crystal & symmetry & system & method & remark & result & lab value \\
\hline
In3GaAs3Sb & Amm2 & - & PBEsol & - & mean atomic volume 28.4 Å^3/atom & - \\
orthorhombic NbTaTiN$_{3}$ & Imm2 & (010) biaxial strain, ε = +1.2% & PBEsol & - & mean atomic volume 10.3 Å^3/atom & - \\
CoTiF6 & Fm-3m & on the lattice of CoZrF6 & r²SCAN+rVV10 & - & total magnetic moment per atom 0.38 μB/atom & - \\
monoclinic GaInN$_{2}$ & Cm & +1.8% [100]/[010] shear strain & MACE-MPA-0 (machine-learned potential) & - & energy difference ΔE with respect to the unstrained lattice 0.777 meV per atom; shear component of the stress tensor 1.006 GPa & - \\
tetragonal LaMg$_{7}$ & P4/mmm & (001) biaxial strain, ε = -1% & PBEsol & - & unit-cell edge length a 4.920 Å; unit-cell edge length c 8.057 Å; volumetric mass density 2.631 g/cm³; average nearest-neighbor distance 3.134 Å; d$_{min}$(La–first shell) 3.278 Å; longest center-to-vertex distance in the La coordination polyhedron 3.479 Å & - \\
tetragonal ScSr$_{2}$S$_{3}$F & I4mm & - & revPBE & doubtful & m$_{e}$* 0.40 m_e & - \\
Mg3Al2N4 & C2/c & -0.75% biaxial strain in the (010) plane & PBEsol & - & longest center-to-vertex distance in the N coordination polyhedron 2.310 Å; out-of-plane strain ε$_{⊥}$ for the (010) orientation 0.689 % & - \\
monoclinic Nb$_{3}$Ta$_{2}$P$_{5}$ & C2/m & - & SevenNet-l3i5 (machine-learned potential) & - & isotropic shear modulus μ (Hill approximation) 32.75 GPa; Young's modulus (Voigt–Reuss–Hill average) 91.39 GPa; Voigt-Reuss-Hill Poisson ratio ν$_{VRH}$ 0.395; polycrystalline longitudinal sound velocity 4.831 km/s; transverse sound velocity v$_{t}$ of the polycrystalline aggregate 2.011 km/s; Debye characteristic temperature from elastic data 267.1 K & - \\
orthorhombic AuCoSi$_{2}$ & Pmn2$_{1}$ & - & SevenNet-0 (machine-learned potential) & doubtful: it relaxed to a cell whose proportions differ from the given one's by over 8% & isotropic shear modulus μ (Hill approximation) 28.54 GPa; Young's modulus (Voigt–Reuss–Hill average) 79.98 GPa; Voigt-Reuss-Hill Poisson ratio ν$_{VRH}$ 0.401; polycrystalline longitudinal sound velocity 4.361 km/s; transverse sound velocity v$_{t}$ of the polycrystalline aggregate 1.772 km/s; Debye characteristic temperature from elastic data 246.3 K & - \\
hexagonal diamond Si & P63/mmc & +2.4% uniaxial strain along [0001], other dimensions held & r²SCAN & - & average nearest-neighbor distance 2.363 Å; d$_{min}$(Si–first shell) 2.363 Å; longest center-to-vertex distance in the Si coordination polyhedron 2.411 Å & - \\
Mg$_{2}$SiSe$_{6}$S & - & 2D sheet, -1.5% equibiaxial in-plane strain & PBE & doubtful: the cells may differ in a second way, such as a distortion that only some of them made, so their differences needn't come from the stated change & energy difference ΔE with respect to the unstrained lattice 21.14 meV per atom; mean in-plane stress (σ$_{xx}$ + σ$_{yy}$)/2 (negative in compression) 1.613 N/m & - \\
orthorhombic VFeBa$_{2}$O$_{6}$ & Pmm2 & - & PBEsol & - & unit-cell edge length a 3.847 Å; lattice parameter b 8.044 Å; unit-cell edge length c 3.958 Å; volumetric mass density 6.473 g/cm³; average nearest-neighbor distance 2.031 Å; d$_{min}$(V–first shell) 1.714 Å & - \\
orthorhombic NbScSi$_{2}$ & Pmc2$_{1}$ & (001) biaxial strain, ε = -0.5% & PBE & - & N(E) within ~0.2 eV of E$_{F}$ 0.267 states/eV per atom; energy difference ΔE with respect to the unstrained lattice 0.753 meV per atom; average in-plane stress (tensile positive) -1.337 GPa & - \\
orthorhombic InSc$_{4}$N$_{5}$ & Immm & uniaxial [001] strain of -1.2% & r²SCAN & - & m$_{e}$* 0.34 m_e & - \\
hexagonal MoNbSe$_{4}$ & P$\bar{6}$m2 & (0001) biaxial strain, ε = -3.6% & r²SCAN+rVV10 & - & N(E) within ~0.2 eV of E$_{F}$ 0.475 states/eV per atom & - \\
orthorhombic AlV$_{2}$O$_{4}$ & Imma & - & LAK & - & total magnetic moment per atom 0.71 μB/atom & - \\
hexagonal Al$_{6}$AgNi & P$\bar{6}$m2 & - & LAK & - & computed E$_{gap}$ 0.00 eV & - \\
GaIn2BN4 & Cm & at 4 GPa & HSE06@PBE & - & computed direct gap E$_{g}$,dir 1.381 eV & - \\
orthorhombic ScNaSe$_{2}$O$_{6}$ & Pnma & - & r²SCAN & - & mean atomic volume 14.3 Å^3/atom & volume 14.24 Å³/atom (298 K, diffraction) \\
wurtzite AlSb & - & ε$_{biax}$ = +2.25% in the (0001) plane, all other strains zero & AM05 & - & m$_{e}$* 0.15 m_e & unstrained AlSb (F-43m): electron mass 0.3 m_e (approximate) \\
orthorhombic TaBiPb$_{2}$O$_{6}$ & Amm2 & (100) biaxial strain, ε = +1.5% & PET-OMat-S (machine-learned potential) & - & energy difference ΔE with respect to the unstrained lattice 1.367 meV per atom; average in-plane stress (tensile positive) 0.792 GPa & - \\
orthorhombic MnCsOF$_{3}$ & Pbam & - & PBE+U & - & mean atomic volume 17.6 Å^3/atom & - \\
BaSrTi2O6 & P4/mmm & on the lattice of BaSrHf2O6 & r²SCAN & doubtful & m$_{e}$* 0.71 m_e & - \\
rhombohedral CuNb & R$\bar{3}$m & - & WC & - & N(E) within ~0.2 eV of E$_{F}$ 0.838 states/eV per atom; ⟨v$_{F}$⟩ 5.435 10⁵ m/s & - \\
orthorhombic Al$_{2}$CuAgNi$_{2}$ & Amm2 & - & PBEsol & - & mean atomic volume 14.9 Å^3/atom & - \\
orthorhombic TiHfPb$_{2}$O$_{6}$ & Amm2 & - & PW91 & - & E$_{form}$ -2.54 eV per atom & - \\
tetragonal ZrPbO$_{3}$ & P4mm & - & PBEsol & - & computed direct gap E$_{g}$,dir 2.581 eV & - \\
orthorhombic VNiRbF$_{6}$ & Imma & - & PBE+U & - & total magnetic moment per atom 0.00 μB/atom & - \\
monoclinic AlGa$_{2}$InO$_{6}$ & Cm & - & PBEsol & - & m$_{e}$* 0.26 m_e & - \\
Ga3N2Sb & P3m1 & +1.5% biaxial strain in the (0001) plane & rev-vdW-DF2 & doubtful: the k-mesh, or the interpolation on it, may be too coarse & N(E) within ~0.2 eV of E$_{F}$ 0.192 states/eV per atom & - \\
rhombohedral Ag$_{4}$SrPSb & R3m & (0001) biaxial strain, ε = -3% & PBEsol & - & mean atomic volume 20.1 Å^3/atom & - \\
tetragonal TiSnO$_{3}$ & P4mm & - & PBE & doubtful & m$_{e}$* 1.03 m_e & - \\